Calculated properties

Compound, Space group, System, lab value, Theory, Volume [Å^3/atom]
ordered Ge0.25Si0.75, "Imm2, No. 44", +1% biaxial strain in the (010) plane, -, SevenNet-0 (machine-learned potential), 21.6
SnSi3O8, P2/m, Pm order, -, SevenNet-0+D3(BJ) (machine-learned potential), 9.0
NaVCr3O8, "Cm, No. 8", -, -, PBE+U, 11.2
LiPd7, "Fm-3m, No. 225", -, -, DFT (r2SCAN), 14.7
Mg3Zr2O7, "Cmc21, No. 36", -, -, DFT (r2SCAN), 11.3
NiSi2, Fm-3m, -, volume 13.17 Å³/atom (diffraction), RPBE, 13.6
Zr10Pb7, P-31m, -, -, DFT (PBEsol), 22.9
Nb2Mo2CP3, P3m1, -, -, rev-vdW-DF2, 14.0
K2PtBr4, "P4/mmm, No. 123", +2.4% biaxial strain in the (001) plane, -, DFT (PBE), 37.3
FePtNi6, "Fm-3m, No. 225", -3% uniaxial strain along [111], -, DFT (PBEsol), 11.0
stannite Cu2HgSiTe4, "I-42m, No. 121", -, -, PET-OMAD-S (machine-learned potential), 27.5
ordered Mg0.25Zn0.75O, "I-42m, No. 121", -1.5% biaxial strain in the (001) plane, -, rigid-ion Morse (force field), 11.7